Computed values

With PW91, we obtain for the (110) surface of galena (PbS) [Fm-3m] (4.3 Å film) a VBM depth below vacuum of 4.9 eV. Experimentally, PbS (Fm-3m) has an ionisation energy of 5 eV (photoemission threshold). Calculations on an atomically thin sheet of AlGa5Te5Se with DFT (PBE) yield a VBM depth below vacuum of 5.2 eV. With hybrid DFT (HSE06), we obtain for the (010) surface of monoclinic AgAlSSe [Cc, no. 9] (t_film = 8.2 Å) a VBM depth below vacuum of 6.4 eV. With DFT (r2SCAN), we obtain for the (100) surface of ferroelectric orthorhombic hafnium oxide (t_film = 10.4 Å) a VBM depth below vacuum of 7.5 eV. With HSE06@PBE, we obtain for a film, in (11-20) orientation, of GaAlP2 (roughly 8 Å in thickness, a {110} face of the cubic parent, outermost phosphorus substituted with arsenic) a VBM depth below vacuum of 5.6 eV. Calculations on the (010) surface of monoclinic TlBS3 [P21/c, no. 14] (t_film = 11.8 Å) with DFT-LDA yield a VBM depth below vacuum of 4.9 eV. With DFT (PBEsol), we obtain for the (11-20) surface of trigonal InGaNSb [P3m1, no. 156] (t_film = 7.7 Å) a VBM depth below vacuum of 4.6 eV. With DFT (PBEsol), we obtain for the (11-20) surface of CdAs2O6 [P-31m] (7.3 Å film) a VBM depth below vacuum of 7.7 eV. Calculations on the (11-20) surface of rhombohedral TlBiSeTe [R3m, no. 160] (t_film = 4.4 Å) with optB88-vdW yield a VBM depth below vacuum of 4.9 eV. Calculations on the (001) surface of orthorhombic indium monosulfide [Pnnm, no. 58] (t_film = 5.9 Å) with hybrid DFT (HSE06) yield a VBM depth below vacuum of 5.9 eV. With DFT (PBEsol), we obtain for the (110) surface of rutile zinc fluoride (t_film = 6.7 Å) a VBM depth below vacuum of 8.4 eV. With DFT (r2SCAN), we obtain for the (11-20) surface of CuPt-ordered InGaP2 [R3m, no. 160] (t_film = 4.0 Å) a VBM depth below vacuum of 5.7 eV. With PBE+D3(BJ), we obtain for the (001) surface of clinopyroxene magnesium metagermanate (t_film = 7.7 Å) (remark: doubtful: the cells may differ in a second way, such as a distortion that only some of them made, so their differences needn't come from the stated change) a VBM depth below vacuum of 6.2 eV. With DFT (r2SCAN), we obtain for an atomically thin sheet of rhombohedral antimony telluride (Sb2Te3) [R-3m, no. 166] (2L) a VBM depth below vacuum of 4.7 eV. With DFT-LDA, we obtain for the (110) surface of zinc-blende gallium arsenide [F-43m, no. 216] (t_film = 10.0 Å) a VBM depth below vacuum of 5.1 eV. As measured, it has an ionisation energy of 5.47 eV ((110) face). With DFT (PBEsol), we obtain for the (11-20) surface of YCoO3 [R-3c] (10.7 Å film) a VBM depth below vacuum of 5.2 eV. With revTPSS, we obtain for the (100) surface of tetragonal In5P2As2Sb [I-4m2, no. 119] (t_film = 6.4 Å) a VBM depth below vacuum of 4.7 eV. With HSEsol, we obtain for the (100) surface of SiGeO4 [P21] (4.4 Å film) a VBM depth below vacuum of 9.7 eV. Calculations on the (10-10) surface of wurtzite magnesium telluride [P63mc, no. 186] (t_film = 12.0 Å) with PW91 yield a VBM depth below vacuum of 5.9 eV. Calculations on the (11-20) surface of Pb2SeTe [R-3m] (9.0 Å film) with DFT (PBE) yield a VBM depth below vacuum of 4.8 eV. Calculations on an atomically thin sheet of trigonal WSSe [P-3m1, no. 164] (3L) with DFT (r2SCAN) (remark: doubtful) yield a VBM depth below vacuum of 5.4 eV. Calculations on the (111) surface of Cu2O [Pn-3m] (9.8 Å film) with AM05 yield a VBM depth below vacuum of 4.9 eV. As measured, it has an ionisation energy of 5.78 eV ((111) face, 90 K, 6 eV laser photoemission). With HSE06@PBE, we obtain for the (001) surface of monoclinic lutetium tantalate (LuTaO4) [P2/c, no. 13] (t_film = 5.2 Å) a VBM depth below vacuum of 8.0 eV. With HSE06@PBE, we obtain for an atomically thin sheet of 2H-tungsten ditelluride (2L) a VBM depth below vacuum of 4.8 eV.